Task: estimate the r2SCAN meta-GGA result for Cd4BeS5 [I-4].
Answer: frequency of the strongest Raman-active phonon 318 cm^-1, percent area of the most intense Raman band 32, absolute Raman scattering efficiency of the strongest line 330 ×10⁻⁹ per cm per sr, combined scattering efficiency of all Raman-active modes 1000 ×10⁻⁹ per cm per sr and Tr(ε_∞)/3 5.45

Q: What does r2SCAN meta-GGA give for high-temperature clinoenstatite (magnesium metasilicate) [C2/c]?
A: The frequency of the strongest Raman-active phonon is 671 cm^-1, the percent area of the most intense Raman band is 21, the absolute Raman scattering efficiency of the strongest line is 14 ×10⁻⁹ per cm per sr, the combined scattering efficiency of all Raman-active modes is 67 ×10⁻⁹ per cm per sr and the Tr(ε_∞)/3 is 2.68.
In experiments on MgSiO3 (Pbca), the electronic permittivity is 2.76 (along a, 60 K, polarised infrared reflectance).

Task: estimate the r2SCAN+rVV10 and r2SCAN result for C₄H₆FN₃Zn [I-42d].
Answer: frequency of the strongest Raman-active phonon 3030 cm^-1, percent area of the most intense Raman band 28, absolute Raman scattering efficiency of the strongest line 140 ×10⁻⁹ per cm per sr, combined scattering efficiency of all Raman-active modes 500 ×10⁻⁹ per cm per sr and Tr(ε_∞)/3 2.59

Q: What does r2SCAN meta-GGA give for wadsleyite (magnesium orthosilicate) [Imma]?
A: The frequency of the strongest Raman-active phonon is 916 cm^-1, the percent area of the most intense Raman band is 38, the absolute Raman scattering efficiency of the strongest line is 17 ×10⁻⁹ per cm per sr, the combined scattering efficiency of all Raman-active modes is 44 ×10⁻⁹ per cm per sr and the Tr(ε_∞)/3 is 2.87.

Q: What does r2SCAN meta-GGA give for gamma-lithium iodate?
A: The frequency of the strongest Raman-active phonon is 820 cm^-1, the percent area of the most intense Raman band is 16, the absolute Raman scattering efficiency of the strongest line is 230 ×10⁻⁹ per cm per sr, the combined scattering efficiency of all Raman-active modes is 1400 ×10⁻⁹ per cm per sr and the Tr(ε_∞)/3 is 3.17.
In the lab, LiIO3 (P63) shows an electronic permittivity of 3.61 (in the basal plane, measured optical dielectric tensor).

Task: estimate the r2SCAN meta-GGA result for C15 CaNi₂.
Answer: frequency of the strongest Raman-active phonon 236 cm^-1

Task: estimate the r2SCAN meta-GGA result for the yttrium copper sulfide YCuS₂ [Pnma].
Answer: frequency of the strongest Raman-active phonon 316 cm^-1, percent area of the most intense Raman band 20, absolute Raman scattering efficiency of the strongest line 1000 ×10⁻⁹ per cm per sr, combined scattering efficiency of all Raman-active modes 4900 ×10⁻⁹ per cm per sr and Tr(ε_∞)/3 7.10

Task: estimate the r2SCAN+rVV10 and r2SCAN result for Zn3(AsO4)2·8H2O [C2/m].
Answer: frequency of the strongest Raman-active phonon 3206 cm^-1, percent area of the most intense Raman band 12, absolute Raman scattering efficiency of the strongest line 62 ×10⁻⁹ per cm per sr, combined scattering efficiency of all Raman-active modes 520 ×10⁻⁹ per cm per sr and Tr(ε_∞)/3 2.81

Q: What does r2SCAN meta-GGA give for Mg3TeO6 [R-3]?
A: The frequency of the strongest Raman-active phonon is 770 cm^-1, the percent area of the most intense Raman band is 42, the absolute Raman scattering efficiency of the strongest line is 140 ×10⁻⁹ per cm per sr, the combined scattering efficiency of all Raman-active modes is 350 ×10⁻⁹ per cm per sr and the Tr(ε_∞)/3 is 3.12.

Q: What does r2SCAN+rVV10 and r2SCAN give for CdBe4Te5 [I-4m2]?
A: The frequency of the strongest Raman-active phonon is 438 cm^-1, the percent area of the most intense Raman band is 23, the absolute Raman scattering efficiency of the strongest line is 370 ×10⁻⁹ per cm per sr, the combined scattering efficiency of all Raman-active modes is 1600 ×10⁻⁹ per cm per sr and the Tr(ε_∞)/3 is 7.10.

Task: estimate the r2SCAN+rVV10 and r2SCAN result for GaTeCl [Pnnm].
Answer: frequency of the strongest Raman-active phonon 142 cm^-1, percent area of the most intense Raman band 38, absolute Raman scattering efficiency of the strongest line 1800 ×10⁻⁹ per cm per sr, combined scattering efficiency of all Raman-active modes 4700 ×10⁻⁹ per cm per sr and Tr(ε_∞)/3 5.59

Task: estimate the r2SCAN+rVV10 and r2SCAN result for W2MoSe6 [P3m1].
Answer: frequency of the strongest Raman-active phonon 254 cm^-1, percent area of the most intense Raman band 52, absolute Raman scattering efficiency of the strongest line 1700 ×10⁻⁹ per cm per sr, combined scattering efficiency of all Raman-active modes 3200 ×10⁻⁹ per cm per sr and Tr(ε_∞)/3 11.51

Task: estimate the r2SCAN meta-GGA result for Ca₃GeS₄ [Pmm2].
Answer: frequency of the strongest Raman-active phonon 61 cm^-1, percent area of the most intense Raman band 61, absolute Raman scattering efficiency of the strongest line 44000 ×10⁻⁹ per cm per sr, combined scattering efficiency of all Raman-active modes 73000 ×10⁻⁹ per cm per sr and Tr(ε_∞)/3 6.75

Q: What does r2SCAN+rVV10 and r2SCAN give for CdInPSe [R3m]?
A: The frequency of the strongest Raman-active phonon is 307 cm^-1, the percent area of the most intense Raman band is 54, the absolute Raman scattering efficiency of the strongest line is 660 ×10⁻⁹ per cm per sr, the combined scattering efficiency of all Raman-active modes is 1200 ×10⁻⁹ per cm per sr and the Tr(ε_∞)/3 is 8.17.

Q: What does r2SCAN meta-GGA give for SrBiSbO₆ [P-31c]?
A: The frequency of the strongest Raman-active phonon is 586 cm^-1, the percent area of the most intense Raman band is 73, the absolute Raman scattering efficiency of the strongest line is 670 ×10⁻⁹ per cm per sr, the combined scattering efficiency of all Raman-active modes is 920 ×10⁻⁹ per cm per sr and the Tr(ε_∞)/3 is 3.67.

Q: What does r2SCAN+rVV10 and r2SCAN give for Cd₃Te₂Se [Cc]?
A: The frequency of the strongest Raman-active phonon is 117 cm^-1, the percent area of the most intense Raman band is 27, the absolute Raman scattering efficiency of the strongest line is 180 ×10⁻⁹ per cm per sr, the combined scattering efficiency of all Raman-active modes is 660 ×10⁻⁹ per cm per sr and the Tr(ε_∞)/3 is 7.24.

Q: What does r2SCAN meta-GGA give for BaSi₂O₂N₂ [Cmc2₁]?
A: The frequency of the strongest Raman-active phonon is 415 cm^-1, the percent area of the most intense Raman band is 18, the absolute Raman scattering efficiency of the strongest line is 24 ×10⁻⁹ per cm per sr, the combined scattering efficiency of all Raman-active modes is 130 ×10⁻⁹ per cm per sr and the Tr(ε_∞)/3 is 3.59.

Q: What does r2SCAN meta-GGA give for the potassium sodium rhenium hydride KNaReH₉ [Pnma]?
A: The frequency of the strongest Raman-active phonon is 2095 cm^-1, the percent area of the most intense Raman band is 35, the absolute Raman scattering efficiency of the strongest line is 380 ×10⁻⁹ per cm per sr, the combined scattering efficiency of all Raman-active modes is 1100 ×10⁻⁹ per cm per sr and the Tr(ε_∞)/3 is 2.87.

Q: What does r2SCAN+rVV10 and r2SCAN give for Ba₃SiS₅ [Pnma]?
A: The frequency of the strongest Raman-active phonon is 421 cm^-1, the percent area of the most intense Raman band is 33, the absolute Raman scattering efficiency of the strongest line is 280 ×10⁻⁹ per cm per sr, the combined scattering efficiency of all Raman-active modes is 850 ×10⁻⁹ per cm per sr and the Tr(ε_∞)/3 is 4.79.

Q: What does r2SCAN meta-GGA give for Hf₃GeO₈ [P-43m]?
A: The frequency of the strongest Raman-active phonon is 287 cm^-1, the percent area of the most intense Raman band is 41, the absolute Raman scattering efficiency of the strongest line is 200 ×10⁻⁹ per cm per sr, the combined scattering efficiency of all Raman-active modes is 480 ×10⁻⁹ per cm per sr and the Tr(ε_∞)/3 is 4.58.

Q: What does r2SCAN meta-GGA give for Cs₃AlGe₂O₇ [C2/c]?
A: The frequency of the strongest Raman-active phonon is 816 cm^-1, the percent area of the most intense Raman band is 15, the absolute Raman scattering efficiency of the strongest line is 32 ×10⁻⁹ per cm per sr, the combined scattering efficiency of all Raman-active modes is 210 ×10⁻⁹ per cm per sr and the Tr(ε_∞)/3 is 2.71.

Q: What does r2SCAN meta-GGA give for MgSiAsP [I2₁2₁2₁]?
A: The frequency of the strongest Raman-active phonon is 196 cm^-1, the percent area of the most intense Raman band is 19, the absolute Raman scattering efficiency of the strongest line is 300 ×10⁻⁹ per cm per sr, the combined scattering efficiency of all Raman-active modes is 1600 ×10⁻⁹ per cm per sr and the Tr(ε_∞)/3 is 8.19.

Task: estimate the r2SCAN meta-GGA result for CdZn₄Se₄S [Imm2].
Answer: frequency of the strongest Raman-active phonon 284 cm^-1, percent area of the most intense Raman band 17, absolute Raman scattering efficiency of the strongest line 36 ×10⁻⁹ per cm per sr, combined scattering efficiency of all Raman-active modes 210 ×10⁻⁹ per cm per sr and Tr(ε_∞)/3 6.25

Task: estimate the r2SCAN meta-GGA result for orthorhombic silver aluminate.
Answer: frequency of the strongest Raman-active phonon 130 cm^-1, percent area of the most intense Raman band 21, absolute Raman scattering efficiency of the strongest line 19 ×10⁻⁹ per cm per sr, combined scattering efficiency of all Raman-active modes 92 ×10⁻⁹ per cm per sr and Tr(ε_∞)/3 3.85